Computed values

Experimentally, CuGaS2 (chalcopyrite, I-42d) has a band gap of 2.43 eV. At the HSE06 level, CuGaS2 (Ima2, no. 46) shows a computed band-gap energy of 0.65 eV. According to HSEsol, HfZr2GeS8 (C222) has a computed band-gap energy of 1.14 eV. According to LDA, AsBrSr2 (R-3m, no. 166) (at the lattice parameters of Sr2AsCl) has a computed band-gap energy of 1.23 eV. At the PBEsol level, Cs3InF6 (I4/mmm) shows a computed band-gap energy of 4.81 eV. At the vdW-DF2 level, GeSnTe4 (Cmc21) shows a computed band-gap energy of 0.00 eV. According to mBJ, Sc3YSe3S3 (R3) has a computed band-gap energy of 2.10 eV. At the WC level, SnSeO (P31) (+1% biaxial strain in the (0001) plane) shows a computed band-gap energy of 1.01 eV. At the LDA level, InO6ScY2 (R-3, no. 148) shows a computed band-gap energy of 4.01 eV.